Calculated properties

HSE06 predicts that tetragonal Fe5CoRh2 (space group I4/mmm) has a net magnetization of 2.39 μB/atom.

r2SCAN predicts that the (100) surface plane of tetragonal ytterbium nickel borocarbide (YbNi2B2C) (space group I4/mmm) (3.5 Å thick film) has a surface energy per unit area of 2.23 J/m².

r2SCAN predicts that a neutral Ta vacancy (9-fold site) in Ta3Cu2 (space group I4/mmm) (25-atom cell) has a DOS near EF (about ±0.4 eV) of 0.633 states/eV per atom.

PBEsol gives S incorporated on the Cl sublattice in tetragonal LiAgCl2 (space group I-42d) (1 out of 16) an energy of substitution of 2.10 eV.

r2SCAN gives a (100)-oriented orthorhombic LaCo2AsN surface (space group Cmcm) (5.6 Å thick film) a calculated E_gap of 0.00 eV. As measured, bulk LaCo2AsN (Cmcm) has a band gap of 0 eV (metallic, no gap).

HSE06 predicts that cubic barium fluosilicate (BaSiF6) (space group Fm-3m) has a cell volume per atom of 19.7 A^3/atom. Experimentally, BaSiF6 (R-3m) has a volume of 13.08 Å³/atom (diffraction).

HSE06 predicts that tetragonal Mg4MnPd5 (space group P4/mmm) (remark: not the ground state; doubtful: it includes the strain energy of another functional's geometry) has a formation energy from the elements of -0.82 eV per atom.

MS1 predicts that a (110)-oriented tetragonal Hf2MoPd surface (space group P4/mmm) (4.7 Å thick film) has a DOS near EF (about ±0.2 eV) of 1.133 states/eV per atom.

r2SCAN gives a (010)-oriented orthorhombic Zr5CN4 surface (space group Immm) (9.1 Å thick film) a DOS near EF (about ±0.2 eV) of 0.305 states/eV per atom.

OFR2 gives trigonal Zr2TiRe8Al (space group P3m1) (remark: doubtful: it includes the strain energy of another functional's geometry) a formation energy from the elements of -0.25 eV per atom.

TM gives Hf incorporated on the Sr sublattice in tetragonal Sr2CaInN (space group P4/mmm) (1 out of 12) a DOS near EF (about ±0.4 eV) of 0.724 states/eV per atom.

r2SCAN gives monoclinic TaSn3S8 (space group C2/m) (remark: doubtful: it includes the strain energy of another functional's geometry) a formation energy from the elements of -0.66 eV per atom.

PBEsol predicts that tetragonal Fe2Pt (space group I4_1/amd) has a net magnetization of 1.91 μB/atom.

r2SCAN predicts that a slab cut parallel to the (110) plane of Mg2AuAg (ca. 9 Å thick, outermost silver exchanged for copper) (remark: doubtful) has a DOS near EF (about ±0.2 eV) of 0.329 states/eV per atom.

PBEsol gives triclinic Sn6GaGe8C3 (space group P1) (middle impurity pair) (remark: doubtful) an energy of the pair relative to the two isolated defects of -0.007 eV.

WC predicts that tetragonal molybdic anhydride (MoO3) (space group P4/nmm) has a cell volume per atom of 14.0 A^3/atom. As measured, MoO3 (Pnma) has a volume of 12.68 Å³/atom (293 K, diffraction).

PBEsol gives a (001)-oriented orthorhombic Ti3MoPt surface (space group Cmcm) (4.4 Å thick film) a DOS near EF (about ±0.2 eV) of 1.065 states/eV per atom.

vdW-DF3-opt2 gives a (11-20)-oriented trigonal LiGeBiTe3 surface (space group P3m1) (4.3 Å thick film) a calculated lowest direct band-gap energy E_dir of 1.357 eV.

r2SCAN gives Fe2Co3Al (space group P2/m) a lattice parameter a of 4.002 Å, a b-axis lattice constant of 2.845 Å, a lattice parameter c of 6.333 Å, a crystal density of 7.655 g/cm³, an avg. NN distance rNN of 2.437 Å and a mean bond length at the Al site for 8-fold coordination of 2.478 Å.

HSE06 predicts that monoclinic Ba4Si3Ge9 (space group Cm) has a calculated E_gap of 0.00 eV.

r2SCAN+SOC gives the (010) surface of TiPtSi2 (space group Pmn21) (5.6 Å film) an electron work function of 4.31 eV.

r2SCAN predicts that Ge substituting for Al in AlVO4 (space group F-43m) (25% Ge) has a lattice parameter a of 7.977 Å, an average distance from the dopant site to its 4 nearest neighbors of 1.727 Å and a volumetric strain based on volume per atom of 1.042 %.

rVV10 gives a sheet of Hf3Se2 (space group I4/mmm) (3 layers) (remark: doubtful) an electron work function of 4.11 eV.

r2SCAN+rVV10 predicts that a sheet of HfTiS2Se2 (space group Pm) (1 layer) has an electron affinity (EA) of 5.47 eV.